Computed values

r²SCAN run on CsBS2 (space group No. 140) finished: density = 2.57 g/cm³, energy above competing phases = 56 meV/atom, cohesive energy = 4.18 eV/atom
r²SCAN run on Ra2IF3 (space group No. 164) finished: formation energy = -3.58 eV per atom
GGA-PBEsol run on Ba2SrW2O9 (space group No. 2) finished: formation energy = -2.76 eV per atom
r²SCAN run on B2 ZrRu finished: volume = 17.3 Å³ per atom [experiment: volume 17.21 Å³/atom (diffraction)]
r²SCAN run on NaRa3 (space group P63/mmc) finished: volume = 66.5 Å³ per atom
HSE run on cerium tantalum nitride (space group No. 161) finished: theoretical band gap = 2.08 eV
Boltzmann equation in PET-MAD, on a structure that the potential relaxed and DFT didn't run on 3R delafossite YCuO2, temperature: 300, grain: 20 finished: share of the lattice thermal conductivity that is tunnelling between modes at 300 K by the Boltzmann equation in a learned potential = 0.0 %, share of the heat-carrying phonons' scattering that is by four-phonon collisions at 300 K by the Boltzmann equation in a learned potential = 14 %, free path beyond which half of the heat is carried at 300 K by the Boltzmann equation in a learned potential = 160.2 nm, mean lattice thermal conductivity in grains of 20 nm at 300 K by the Boltzmann equation in a learned potential = 5.12 W/(m K)
r²SCAN run on KAlF4 (space group P-62m) finished: net magnetic moment = 0.00 μB per atom
r²SCAN run on YPt5Al2 (space group No. 139) finished: density = 14.70 g/cm³, energy above competing phases = -43 meV/atom, cohesive energy = 6.10 eV/atom, states at Fermi level = 0.20 per eV per atom
r²SCAN run on CrIrSe4 (space group No. 10) finished: largest atomic moment = 2.61 μB, magnetisation = 0.17 T, size of the spin polarisation at Fermi level = 26 %, lead of parallel spins over the best other order = 24 meV per magnetic atom
r2SCAN, of the electrons alone, at long wavelengths run on zirconium(II) bromide (space group No. 194) finished: birefringence = 1.408, refractive index = 3.107
r2SCAN+rVV10 run on Pb2(CO3)(SeO3) (space group No. 146) finished: density = 6.89 g/cm³, cohesive energy = 4.66 eV/atom